Computed values

Cs2IBr [P4/mmm, No. 123]
functional: PBE+D3
K0: 12 GPa

Nb4TaN5 [R-3m, No. 166]
functional: PET-OMat-S (machine-learned potential)
K0: 274 GPa

Al2SeS [R3m, No. 160]
functional: PBE+D3(BJ)
K0: 33 GPa

Ga2PSb [P-4m2, No. 115]
functional: MACE-MPA-0 (machine-learned potential)
K0: 60 GPa

1T-HfSe2
functional: PBE+D3(BJ)
K0: 37 GPa

NbN [I41md, No. 109]
functional: PBEsol
K0: 339 GPa
lab value: NbN (hexagonal epsilon-NbN, P63/mmc): bulk modulus 360 GPa (powder, synchrotron XRD in diamond-anvil cell)

CsCl-type RuTi
functional: PBEsol
K0: 235 GPa

LiNbO3-type MgSiO3
functional: PBEsol
K0: 231 GPa
lab value: MgSiO3 (bridgmanite, Pnma): bulk modulus 253 GPa (X-ray diffraction)

CuGaSSe [Cc, No. 9]
functional: PET-OMat-S (machine-learned potential)
K0: 67 GPa

Hf3ZrO8 [P1, No. 1]
functional: PBE
K0: 200 GPa

CaZn3O4 [Pm, No. 6]
functional: MACE-MPA-0 (machine-learned potential)
K0: 106 GPa

InN [P63/mmc, No. 194]
functional: GFN1-xTB (tight binding)
K0: 110 GPa
lab value: InN (wurtzite, P63mc): bulk modulus 125.5 GPa (fitted with unusually high pressure derivative 12.7, angle-dispersive X-ray diffraction)

w-BN
functional: PET-OMat-S+D3(BJ) (machine-learned potential)
K0: 378 GPa
lab value: bulk modulus 400 GPa (wurtzite, 300 K)

cubic SrHfO3 [Pm-3m, No. 221]
functional: PBE
K0: 163 GPa

CuAu3 [Pm-3m, No. 221]
functional: PBEsol
K0: 171 GPa

Pd2GeSi [P21/m, No. 11]
functional: PET-OMat-S (machine-learned potential)
K0: 133 GPa

Cu [Fm-3m, No. 225]
functional: PBEsol
K0: 166 GPa
lab value: bulk modulus 140 GPa (fcc)

Mg2Cd2S3Se [Cmmm, No. 65]
functional: PET-OMAD-S (machine-learned potential)
K0: 74 GPa

YInO3 [R32]
functional: SevenNet-0 (machine-learned potential)
K0: 143 GPa

Ag2Nb8O21 [C2/m, No. 12]
functional: SevenNet-l3i5 (machine-learned potential)
K0: 195 GPa

Pd2Pt3Ni3 [Pmmm]
functional: MACE-MPA-0 (machine-learned potential)
K0: 204 GPa

Ag2AlGaSe4 [I-4, No. 82]
functional: LDA
K0: 67 GPa

Co2Al [P-3m1]
functional: SevenNet-l3i5 (machine-learned potential)
K0: 224 GPa

PtPb2 [I4/mmm, No. 139]
functional: PBE+D3(BJ)
K0: 57 GPa